Computed values

Calculations on monoclinic Hf2ZrMoC4 in C2/m with PBE yield a volume of 12.0 Å3/atom.
With PET-OMat-S (machine-learned potential), we obtain for rhombohedral Cu4PtNi2Al in R-3m a volume of 12.3 Å3/atom.
With revPBE, we obtain for hexagonal niobium phosphide in P-6m2 a volume of 16.2 Å3/atom.
With PBE, we obtain for hexagonal CoZn in P6/mmm (AFM stacking of FM (0001) layers) a volume of 14.6 Å3/atom.
With PBE+U, we obtain for CdO in Fm-3m a volume of 13.6 Å3/atom. As measured, it has a volume of 12.95 Å³/atom (diffraction).
With EAM (force field), we obtain for monoclinic Ag2Cu3Al3 in C2/m (external pressure of 4 GPa) a volume of 14.7 Å3/atom.
Calculations on trigonal ordered Hg0.5Zn0.5S0.75Se0.25 in P3m1 with Stillinger-Weber (force field) yield a volume of 23.3 Å3/atom.
With r2SCAN, we obtain for InSn in Cmme a volume of 27.0 Å3/atom.
With LDA, we obtain for rhombohedral ordered Mg0.5Cd0.5Se in R3m a volume of 26.9 Å3/atom.
With SevenNet-l3i5 (machine-learned potential), we obtain for rhombohedral PtNiCu2 in R3m a volume of 13.0 Å3/atom.
Calculations on hexagonal CrMoB4 in P-6m2 with PET-OMat-S (machine-learned potential) yield a volume of 8.5 Å3/atom.
Calculations on orthorhombic Ta2NbWO8 in Imm2 (-0.8% biaxial strain parallel to (001)) with PBEsol yield a volume of 11.4 Å3/atom.
With PBE, we obtain for monoclinic GaScO3 in Cm a volume of 12.1 Å3/atom.
Calculations on tetragonal Ba3HfPb2O9 in P4/mmm (external pressure of 3 GPa) with PET-OMat-S (machine-learned potential) yield a volume of 15.5 Å3/atom.
Calculations on Sc2TiSiO7 in Cm with PBE yield a volume of 12.6 Å3/atom.
With PBE, we obtain for tetragonal ordered Sn0.5Ge0.5Te in P4/mmm a volume of 29.9 Å3/atom.
Calculations on cubic cobalt antimony sulfide in P2_13 (-2.4% biaxial strain parallel to (001)) with PW91 yield a volume of 16.3 Å3/atom. In experiments on unstrained CoSbS (Pmn21), the volume is 17.15 Å³/atom (diffraction).
Calculations on SiGe in Imm2 with PBEsol yield a volume of 21.3 Å3/atom.
Calculations on SnGe2C in P3m1 with LDA yield a volume of 17.7 Å3/atom.
With r2SCAN, we obtain for LuNbO4 in P-4m2 (at 10 GPa) a volume of 10.7 Å3/atom.
With PBEsol, we obtain for hexagonal SrIn2P2 in P6_3/mmc (+1.5% [0001] uniaxial strain) a volume of 26.0 Å3/atom. In experiments on unstrained SrIn2P2 (P63/mmc), the volume is 25.86 Å³/atom (90 K, diffraction).
With SevenNet-0+D3(BJ) (machine-learned potential), we obtain for rhombohedral ordered In0.5Al1.5O3 in R3 a volume of 9.5 Å3/atom.
With CHGNet 0.3.0 (machine-learned potential), we obtain for zinc-blende InP in F-43m (-1% biaxial strain in the (001) plane) a volume of 26.2 Å3/atom. In the lab, unstrained InP (F-43m) shows a volume of 25.03 Å³/atom (diffraction).
Calculations on monoclinic TaCo4Ni3Si4 in Pm with PBEsol yield a volume of 11.2 Å3/atom.